First-principles data

* Co3 Fe1 Si4 Y2 in P-4m2: DFT (PBEsol) near-Fermi-level density of states (DOS, window half-width ≈ 0.4 eV) 0.604 states/eV per atom
* La2 O1 Sn1, (001) slab, roughly 9 angstroms thick, using the ordered phase's crystallographic axes, outermost lanthanum atoms replaced by yttrium: MGGAC (remark: doubtful) work function 4.0 eV
* Ta5Mo4 in I4/mmm, (110) surface, 20.4 Å film: DFT-LDA (remark: doubtful: it includes the strain energy of another functional's geometry) surface energy σ 3.1 J/m2
* alpha-strontium cyanamide, substitutional arsenic impurity at the nitrogen site (As(N)) (site 1 of 2), 1 out of 16: WC calculated widest DOS gap near the Fermi level EF 2.946 eV, calculated gap between the highest occupied and lowest unoccupied levels 2.946 eV
* Hg2 Se2 Te3 Zn3 in R3m, (11-20) surface, 4.3 Å slab: DFT-LDA CBM depth below vacuum 3.8 eV
* Ba1 Te4 U1 in C2/m: DFT-LDA near-Fermi-level density of states (DOS, window half-width ≈ 0.4 eV) 1.309 states/eV per atom, spin polarisation of the electronic states near the Fermi level 86.51 %, maximum local spin moment 2.029 μ_B
* Au1 Cu2 Ga1 Sc4 in R-3m: v2-sregTM near-Fermi-level density of states (DOS, window half-width ≈ 0.4 eV) 0.742 states/eV per atom
* KTaO3 (potassium tantalate) in R-3, (10-11) surface, 13.6 Å slab: r2SCAN meta-GGA surface energy σ 0.6 J/m2
* Ni2 Pt2 W1 in C2/m, (1 1 0) surface, 9.5 Å slab: HSEsol calculated band gap 0.0 eV
* As1 Ga1 In4 P4 in I-4m2: PET-MAD-S 1.6 (machine-learned potential) shear modulus (VRH average) 32.83 GPa, VRH Young's modulus 84.30 GPa, c11 114.3 GPa, c12 28.23 GPa, c13 51.06 GPa, c33 96.55 GPa
* Al4 Ga1 In1 P6 in P3m1: r2SCAN meta-GGA calculated widest DOS gap near the Fermi level EF 1.439 eV, calculated gap between the highest occupied and lowest unoccupied levels 1.439 eV
* Ti2TaFe in P4/mmm, (110) surface, 10.5 Å film: HSE06 hybrid DFT work function 4.4 eV
* Pd5 Se1 Sn1 in P4/mmm, neutral vacancy on the palladium sublattice (V(Pd)) (12-fold site), 28-atom simulation cell, with respect to the elemental phases: SevenNet-0 (machine-learned potential) E_form 0.6 eV
* Br6 In1 Tl1 Zr1 in R3: r²SCAN+rVV10 effective mass of electrons 1.84 m_0
* Sr2NF (strontium nitride fluoride) in Fd-3m, (0 0 1) surface, 10.6 Å slab: r2SCAN meta-GGA surface energy σ 0.5 J/m2
* Ta5CN4 in P-6m2, W substituting for Ta (site 3 of 3), 20% W: r2SCAN meta-GGA unit-cell parameter a 2.945 angstrom, lattice parameter c 14.35 angstrom, mean dopant–neighbour distance over the 6 closest atoms 2.188 angstrom, volumetric strain based on volume per atom -1.083 %
* C1 Hf2 N2 V1 in P3m1, (11-20) surface, 6.3 Å slab: MACE-MPA-0 (machine-learned potential) surface energy σ 2.3 J/m2
* Mo1 Nb1 Se4 in Cm: optB88-vdW calculated band gap 0.0 eV
* A15 Ta3Au in Pm-3n, substitutional bismuth impurity at the tantalum site (Bi(Ta)), 1 out of 24: DFT (PBEsol) near-Fermi-level density of states (DOS, window half-width ≈ 0.4 eV) 0.973 states/eV per atom
* Mg1 Se3 Si1 Te1 Tl2 in Cm: r2SCAN meta-GGA effective mass of electrons 0.34 m_0
* Ge1 Ni1 Pd1 in P4/nmm, substitutional gold impurity at the palladium site (Au(Pd)), x_Au = 12.5%: HSE06 hybrid DFT near-Fermi-level density of states (DOS, window half-width ≈ 0.4 eV) 0.228 states/eV per atom
* AlB3PSb2As in Pm: r2SCAN meta-GGA cell volume per atom 18 Å3/atom
* zinc-blende boron arsenide, substitutional mercury impurity at the boron site (Hg(B)), 1 out of 16: TM calculated widest DOS gap near the Fermi level EF 0.763 eV, calculated gap between the highest occupied and lowest unoccupied levels 0.000 eV [experimental value: undoped BAs (cubic (zinc blende), F-43m): band gap 1.82 eV (single crystal, 300 K, UV-visible absorption)]
* Hf3 Se6 Sn1 Te2, substitutional bromine impurity at the tellurium site (Br(Te)) (next to 3 Hf) in a sheet, 1 out of 6: r²SCAN+rVV10 (remark: doubtful) work function 5.4 eV
* Ca3 Sn1 in P6_3/mmc, (0001) surface, 11.1 Å slab: DFT (PBEsol) work function 3.1 eV
* Ge9 Si1 Sn2 in P3m1, substitutional indium impurity at the germanium site (In(Ge)) (site 7 of 9), 1 out of 36: optB88-vdW (remark: doubtful: it includes the strain energy of another functional's geometry) energy of substitution 0.6 eV
* In1 Se2 in C2/m, nanosheet, 3 monolayers: HSE03 CBM depth below vacuum 5.1 eV
* Rh4 Sc5 Sn1 in P4/mmm, neutral tin on the rhodium site (Sn(Rh)) (site 2 of 2), simulation box of 40 atoms: r2SCAN meta-GGA average outward breathing displacement of the defect's nearest neighbours 0.113 angstrom, maximum host-atom displacement 0.141 angstrom
* Co1 Cs1 F3 in P6_3/mmc, (11-20) surface, 6.2 Å slab: r2SCAN meta-GGA maximum local spin moment 2.659 μ_B
* Ca2 P3 Pt7 Sc1 in I-4m2, neutral vacancy on the phosphorus sublattice (V(P)) (4-fold site), 26-atom simulation cell, with respect to the elemental phases: r2SCAN meta-GGA E_form 3.5 eV
* L12 Pt3Ag in Pm-3m, (3 1 1) surface, 7.1 Å slab: HSEsol (remark: doubtful) near-Fermi-level density of states (DOS, window half-width ≈ 0.2 eV) 0.720 states/eV per atom
* Cd3 O2 Zn1 Zr8 in P1: vdW-DF-cx (remark: doubtful: it includes the strain energy of another functional's geometry) formation energy referenced to the C2/m phases of Zr4Zn2O and Zr4Cd2O 13.66 meV atom⁻¹